1. TiCoGe₂Si₂ (space group R3m, rhombohedral): PBEsol theoretical bandgap energy 0.00 eV
2. ordered InSe₀.₅S₀.₅ (space group Pm, monoclinic): PBE+D3(BJ) hole effective mass (harmonic mean over directions) 0.167 m₀
3. MoS₂ (molybdenum disulfide), freestanding sheet, -0.8% uniaxial strain in its plane, at right angles to a shortest lattice vector: PBE E_vac − E_VBM 5.95 eV
4. TiSnS₃Se (space group P3m1, trigonal), +1.6% biaxial strain in the (0001) plane: PBE+D3(BJ) (remark: without LO-TO splitting) ω_max(Γ) 353 cm-1
5. Ni3PdGe4 (space group Pm): PBE (remark: doubtful: it includes the strain energy of another functional's geometry) formation energy from the elements -0.32 eV/atom
6. Nb₃MoS₄Se₄ (space group Pm, monoclinic): PBE+D3(BJ) formation energy from the elements -0.96 eV/atom
7. CdO (space group Fm-3m): AM05 atomic volume 13.1 Å³/atom; vs experiment: volume = 12.94 Å³/atom (diffraction)
8. TaMo₃ (space group Pm3̄n, cubic): PW91 atomic volume 16.7 Å³/atom
9. LuYAl₂O₆ (space group R32, rhombohedral): PW91 theoretical bandgap energy 5.30 eV
10. YNi₂Si₂ (space group I4/mmm, tetragonal), -1% uniaxial strain along [001]: PBEsol atomic volume 14.5 Å³/atom; vs experiment: unstrained YNi2Si2 (I4/mmm): volume = 14.97 Å³/atom (diffraction)
11. YScFe₄ (space group F4̄3m, cubic): SevenNet-0 (machine-learned potential) formation energy from the elements -0.22 eV/atom
12. RbV₄O₁₀ (space group C2/m, monoclinic): PBE+U atomic volume 14.5 Å³/atom